Computed values

crystal	space group	system	functional	remark	result	expt.
GaLiTe₂	No. 140	in the InGaTe₂ lattice	HSE06	-	calculated band gap Eg 1.03 eV	unstrained GaLiTe2 (chalcopyrite, I-42d): band gap 2.31 eV
InN₂Y₃	No. 194	-	PBEsol	-	formation energy per atom -1.43 eV atom⁻¹	-
Ru4CoIr7	C2	-3.6% uniaxial strain along [010]	r2SCAN	-	a 8.928 angstrom; unit-cell edge length b 7.766 angstrom; lattice constant c 4.697 angstrom; mass density 18.69 g cm⁻³; mean nearest-neighbor separation 2.570 angstrom; distance from ruthenium to the closest atom in its first coordination shell 2.555 angstrom	-
ZrV2C	Cmcm	+2.4% biaxial strain in the (010) plane	r2SCAN	doubtful	total energy per atom referenced to zero strain 18.62 meV/atom	-
B₂H₁₂N₂Si₂	No. 14	-	r2SCAN	-	me* 0.91 m_0	-
AlIn₄PSb₄	No. 44	-	PET-OMAD-S (machine-learned potential)	-	Voigt–Reuss–Hill shear modulus 20.14 GPa; E_Hill 52.74 GPa; VRH Poisson's ratio 0.309; empirically estimated Vickers hardness 3.042 GPa; speed of sound (longitudinal, polycrystalline) 3.693 km s⁻¹; S-wave velocity of the polycrystalline material 1.941 km s⁻¹	-
PtSn₄	No. 152	-	r2SCAN	-	elastic stiffness constant C33 111.1 GPa; elastic stiffness constant C44 33.67 GPa; VRH Poisson's ratio 0.322; speed of sound (longitudinal, polycrystalline) 3.489 km s⁻¹; S-wave velocity of the polycrystalline material 1.788 km s⁻¹; Debye temperature ΘD from the average sound velocity 205.9 K	PtSn4 (orthorhombic PtSn4-type, Ccce): Debye temperature 210 K (single crystal, calorimetric, specific heat)
CNbTi	No. 156	P3m1 ordering, 50% unlike pairs	r2SCAN	-	calculated band gap Eg 0.00 eV	-